Simulation summary

formula	space group	case	experiment	theory	volume per atom [Å3/atom]
DyZnGa	P6$_{3}$/mmc	-	-	DFT (r2SCAN)	19.9
NaBeP	P6$_{3}$/mmc	-	-	DFT (r2SCAN)	17.1
MnFe$_{2}$Co	Fm-3m	-	-	DFT (r2SCAN)	12.1
NiTiTeO6	P42nm	-	-	r²SCAN+U	10.8
CuBC4N4	P-43m	-	-	DFT (r2SCAN)	15.6
ZrTi$_{2}$Al$_{5}$	I4/mmm	-	-	DFT (r2SCAN)	16.6
double perovskite Sr$_{2}$GdRuO$_{6}$	-	-	-	DFT (r2SCAN)	13.9
Nb3Mn3C	Fd-3m	no spin	-	DFT (r2SCAN)	13.1
SrRhCd	Pnma	-	-	DFT (r2SCAN)	23.5
La3SnSi	Cmcm	-	-	r²SCAN+rVV10	29.3
HoNiAl$_{2}$	Cmcm	-	-	DFT (r2SCAN)	17.4
ullmannite-type IrSbSe	P2$_{1}$3	-	-	hybrid DFT (HSE06)	19.8
Li$_{4}$Fe$_{7}$O$_{12}$	P2$_{1}$	-	-	r²SCAN+U	9.5
FeZn	P4/nmm	-	-	DFT (r2SCAN)	12.8
Sn$_{3}$Se$_{4}$	C2/m	-	-	r²SCAN+rVV10	27.0
Ti$_{2}$ReB$_{2}$	P4/mbm	-	volume 11.09 Å³/atom (diffraction)	DFT (r2SCAN)	11.1